Computed values

When niobium phosphide (NbP) (I4_1md) ((001)-plane biaxial strain: -3%) is calculated with optB88-vdW, the calculated bandgap is 0.0 eV. Measurements on unstrained NbP (non-centrosymmetric tetragonal, I41md) find a band gap of 0 eV (metallic, no gap).
When SnTiSr2O6 (Fm-3m) (+1% biaxial strain parallel to (110), zero out-of-plane strain) is calculated with PBE, the calculated bandgap is 3.0 eV.